First-principles data

Measurements on AgAlO2 (P63/mmc) find a volume of 11.09 Å³/atom (diffraction).
Task: estimate the PBEsol result for AgAlO2 in I-42d.
Answer: mean atomic volume 12.5 Å³/atom

Q: What does HSE06 give for a neutral Na vacancy defect (VNa) (site 4 of 4) in Na4FeO3 in Cc, No. 9 (cell size N_atoms = 32) (remark: doubtful: the run may have ended in a false, metastable or unconverged electronic or spin state)?
A: The calculated widest band gap in the vicinity of the Fermi level is 0.629 eV, the calculated energy gap between occupied and unoccupied states is 0.629 eV and the total magnetic moment per cell is 15 μ_B.

Task: estimate the r²SCAN result for neutral H at an interstitial site (H_i) in Mg3MnN3 in P-3, No. 147 (cell size N_atoms = 42).
Answer: total magnetic moment per cell 1 μ_B and maximum atom-resolved spin moment 2.334 μ_B

Task: estimate the LDA result for Zn substituting for Nb (12-fold site) in Nb5Te4 in I4/m (1 in 25) (remark: doubtful: it includes the strain energy of another functional's geometry).
Answer: ΔE_sub 2.76 eV

Task: estimate the HSE03 result for a Pt atom occupying a Pd lattice site (PtPd) (next to 8 Ag and 4 Pd) in Pd4Ag5 in C2/m, No. 12 (site fraction 1/16).
Answer: density of electronic states g(E) within roughly 0.4 eV on either side of the Fermi level 0.266 states/eV per atom

Q: What does LDA give for a two-dimensional (2D) nanosheet of SrGe2I6 in C2/m, No. 12 (number of layers: 2)?
A: The ionisation energy is 6.32 eV.

Task: estimate the r²SCAN result for the (110) surface of Ti2CrZn in P4/mmm (6.5 Å film).
Answer: density of electronic states g(E) within roughly 0.2 eV on either side of the Fermi level 1.387 states/eV per atom

Q: What does r²SCAN give for a Pd6Ag5Bi(010) slab in Cmmm, No. 65 (t_film = 12.5 Å)?
A: The density of electronic states g(E) within roughly 0.2 eV on either side of the Fermi level is 0.260 states/eV per atom.

Q: What does r²SCAN give for the (101) surface of Ta4FeZn in P4/mcc (7.8 Å film)?
A: The γ_surf is 2.73 J/m².

Task: estimate the BEEF-vdW result for Y6C2N in C2/m, No. 12 (remark: doubtful: it includes the strain energy of another functional's geometry).
Answer: formation enthalpy -0.60 eV atom⁻¹

Q: What does r2SCAN+SOC give for AuCu6Sn5 in Pm, No. 6?
A: The density of electronic states g(E) within roughly 0.4 eV on either side of the Fermi level is 0.352 states/eV per atom.

Task: estimate the HSE06 result for RuPdGaAl in F-43m, No. 216.
Answer: Hill-averaged Poisson ratio 0.318

Q: What does LDA give for a SrIr4Ga2Ge4(001) slab in I-42m, No. 121 (t_film = 13.4 Å)?
A: The work function φ is 4.70 eV.

Task: estimate the PBEsol result for AuCu2 in I4_1/amd, No. 141.
Answer: formation enthalpy -0.04 eV atom⁻¹

Q: What does HSE06 give for a SrUO4(11-20) slab in R-3m, No. 166 (t_film = 7.8 Å)?
A: The ionisation energy is 5.57 eV.

Task: estimate the r2SCAN+SOC result for a neutral La vacancy (8-fold site) in La3Ir3Ga2 in P21/m (32-atom cell).
Answer: density of electronic states g(E) within roughly 0.4 eV on either side of the Fermi level 0.615 states/eV per atom